Task: estimate the MACE-MPA-0 (machine-learned potential) result for Pb5SnTe6 (C2/m).
Answer: bulk elastic modulus 38 GPa

Q: What does GGA-PBEsol give for InMn$_5$ (Cmmm, #65)?
A: The bulk elastic modulus is 187 GPa.

Task: estimate the HSE result for Sn$_2$AlGaBa$_3$ (Imm2, #44).
Answer: bulk elastic modulus 33 GPa

Q: What does GGA-PBEsol give for AlCr$_3$ (Pm$\bar{3}$n, #223)?
A: The bulk elastic modulus is 227 GPa.

Task: estimate the rigid-ion Morse (force field) result for TiCa$_4$Ba$_2$O$_8$ (I4/mmm, #139).
Answer: bulk elastic modulus 78 GPa

Q: What does HSE give for Na$_2$SiMoN$_4$ (I$\bar{4}$, #82)?
A: The bulk elastic modulus is 84 GPa.

Q: What does PET-OMat-S (machine-learned potential) give for WMo6 (C2/m)?
A: The bulk elastic modulus is 254 GPa.

Q: What does MACE-MPA-0 (machine-learned potential) give for Zn3SSeTe (Imm2, No. 44)?
A: The bulk elastic modulus is 52 GPa.

Task: estimate the MACE-MPA-0 (machine-learned potential) result for CuAlO$_2$ (copper aluminum oxide) (R3m, #160).
Answer: bulk elastic modulus 111 GPa
Measurements on CuAlO2 (R-3m) find a bulk modulus of 200 GPa (high-pressure X-ray diffraction).

Q: What does SevenNet-l3i5 (machine-learned potential) give for LiEuTeF (P4/nmm, #129)?
A: The bulk elastic modulus is 39 GPa.

Q: What does r²SCAN give for TiHf$_2$Si$_2$ (C2/m, #12)?
A: The bulk elastic modulus is 147 GPa.

Task: estimate the PET-OMat-S (machine-learned potential) result for calcium carbide-II.
Answer: bulk elastic modulus 51 GPa
As measured, CaC2 (CaC2-I, tetragonal, I4/mmm) has a bulk modulus of 62 GPa (powder, in situ high-pressure XRD).